Simulation summary

According to HISS, tetragonal KLiS(100) surface in P4/nmm (4.3 Å film) has a computed band gap of 3.0 eV.

According to r²SCAN, the (010) surface of TaNi4Ga in C2/m (15.5 Å film) has a computed band gap of 0.0 eV.

According to GGA-PBEsol, tetragonal FePdNi(100) surface in I4mm (3.9 Å film) has a computed band gap of 0.0 eV.

According to r2SCAN+D3(BJ)+SOC, orthorhombic MgLa3Al in Cmcm has a computed band gap of 0.0 eV.

According to GGA-PBEsol, monoclinic MgCd2S2Se in Cm has a computed band gap of 1.0 eV.

At the r2SCAN50 level, monoclinic MgCd4BeS3Te3 in Cm shows a computed band gap of 4.1 eV.

At the r2SCAN+D3(BJ)-ATM+SOC level, orthorhombic Lu2S2Te(010) surface in Immm (13.1 Å film) shows a computed band gap of 2.2 eV.

According to HSE12s, tetragonal Mg3PtAu2 in P4/mmm has a computed band gap of 0.0 eV.

According to GGA-PBEsol, tetragonal Nb4Mn5Al(110) surface in P4/mmm (8.6 Å film) has a computed band gap of 0.0 eV.

At the optB86b-vdW level, tetragonal Nb3In(110) surface in P4/mmm (12.0 Å film) shows a computed band gap of 0.0 eV. Experimentally, bulk Nb3In (Pm-3n) has a band gap of 0 eV (a metal, no gap).

At the HSE12 level, the (110) surface of Sc4PdGa3 in P4/mmm (11.7 Å film) shows a computed band gap of 0.0 eV.

According to HSE06+D3, monoclinic ordered PtS0.75Se1.25 in Pm has a computed band gap of 0.5 eV.

According to HSE, the (10-10) surface of TiRuP in P-62m (16.1 Å film) has a computed band gap of 0.0 eV. As measured, bulk TiRuP (C22 (Fe2P type), P-62m) has a band gap of 0 eV (a metal, no gap).

According to SOGGA11, triclinic Zr3S2Te3Se in P1 has a computed band gap of 0.0 eV.

At the r²SCAN level, tetragonal ordered MgSn0.5Si0.5As2 in I-4 shows a computed band gap of 1.6 eV.

At the MVS level, monoclinic Si2CGe(010) surface in C2/m (3.5 Å film) shows a computed band gap of 0.0 eV.

According to HSE, tetragonal PtAgCu2 in P4/mmm has a computed band gap of 0.0 eV.

At the WC level, cubic TiMnRuAl(110) surface in F-43m (6.3 Å film) shows a computed band gap of 0.0 eV.

At the N12 level, hexagonal TiPo(10-10) surface in P63/mmc (6.5 Å film) shows a computed band gap of 0.0 eV.

According to r2SCAN+SOC, the (001) surface of Ag3Te2 in P-421m (5.1 Å film) has a computed band gap of 0.0 eV.

At the GGA-PBEsol level, YSc2InN4 in P2/m shows a computed band gap of 0.7 eV.

At the GGA-PBEsol level, orthorhombic Ag2CdSiS2Te2 in Fmm2 (remark: doubtful: the gap is so narrow that the bands may be crossed or inverted) shows a computed band gap of 0.0 eV.

According to DFT-LDA, tetragonal ordered Cd0.2Hg0.8S0.4Se0.6 in I-4m2 has a computed band gap of 0.0 eV.

According to mBJ, trigonal Sr5PbTe6 in P-31m has a computed band gap of 2.6 eV.